Computed values

Sr2HoVO6 (Fm-3m) was studied in PBE+U, where its V/N equals 13.7 A^3/atom. Zr2Co12AlSn11 (P-6m2) was studied in DFT (PBE), where its V/N equals 16.0 A^3/atom. ordered Cd0.5Zn0.5Te (R3m) (biaxial ε∥ = -2%, (0001) plane) was studied in DFT-LDA, where its V/N equals 29.6 A^3/atom. As measured, MoP (P-6m2) has a volume of 14.35 Å³/atom (diffraction). MoP (molybdenum phosphide) (Fm-3m) was studied in vdW-DF-cx, where its V/N equals 14.9 A^3/atom. AlSbO4 (aluminum antimonate) (I-4) (P = 1.5 GPa) was studied in PET-OMat-S (machine-learned potential), where its V/N equals 18.2 A^3/atom. Within PBE+U, GdReB4 (Pbam) is found to have a V/N of 10.6 A^3/atom. Within PBEsol+D3(BJ), InSbSe3 (R3m) is found to have a V/N of 24.1 A^3/atom. ordered PbS0.2Se0.8 (I4/mmm) (biaxial ε∥ = -2.25%, (110) plane) was studied in DFT (PBE), where its V/N equals 28.6 A^3/atom. Within DFT (PBE), SnAl2 (Immm) (biaxial ε∥ = -1.6%, (010) plane) is found to have a V/N of 20.4 A^3/atom. Mo3Fe3SnGe (Pm) was studied in DFT (PBE), where its V/N equals 14.8 A^3/atom. HfGeSi4N8 (I-4) was studied in DFT (PBEsol), where its V/N equals 10.7 A^3/atom. Within MACE-MPA-0 (machine-learned potential), SnGe5 (Imm2) (biaxial ε∥ = +0.8%, (100) plane) is found to have a V/N of 25.4 A^3/atom. In experiments on unstrained Sr2ZnMoO6 (I4/m), the volume is 12.46 Å³/atom (diffraction). Within DFT-LDA, cubic Sr2ZnMoO6 (+1% strain applied along the [001] axis) is found to have a V/N of 11.9 A^3/atom. MgMnSeTe (Pmm2) was studied in DFT-LDA, where its V/N equals 27.3 A^3/atom. Within DFT (PBE), HgPSe2 (R-3m) is found to have a V/N of 22.4 A^3/atom. ordered In0.4Ga0.6Sb (R3m) (biaxial ε∥ = -1%, (0001) plane) was studied in SevenNet-l3i5 (machine-learned potential), where its V/N equals 32.2 A^3/atom. Measurements on unstrained SrRuO3 (Pnma) find a volume of 12.08 Å³/atom (diffraction). Within PET-OMat-S (machine-learned potential), SrRuO3 (SRO) (Pnma) (biaxial ε∥ = -1.2%, (100) plane) is found to have a V/N of 12.3 A^3/atom. Within PBE+D3(BJ), wurtzite-derived zinc silicon nitride (+3% strain applied along the [010] axis) is found to have a V/N of 10.5 A^3/atom. Within DFT-LDA, SnSi3Ge4 (Pmm2) is found to have a V/N of 22.6 A^3/atom. Within SevenNet-0 (machine-learned potential), SrLa2SnO6 (P2_1/c) (P = 6 GPa) is found to have a V/N of 15.0 A^3/atom. CdZn2O3 (Imm2) (+0.75% biaxial strain in the (001) plane) was studied in DFT (r2SCAN), where its V/N equals 13.1 A^3/atom. perovskite rubidium manganese trifluoride (Pm-3m) (biaxial ε∥ = +0.8%, (001) plane) was studied in DFT (PBE), where its V/N equals 16.0 A^3/atom. Experimentally, H2CdO2 (Cm) has a volume of 9.85 Å³/atom (diffraction). H2CdO2 (P-3m1) was studied in MACE-MPA-0+D3(BJ) (machine-learned potential), where its V/N equals 10.1 A^3/atom. NiZnSb (F-43m) (+1.5% strain applied along the [111] axis) was studied in PET-MAD-S 1.6 (machine-learned potential), where its V/N equals 17.1 A^3/atom.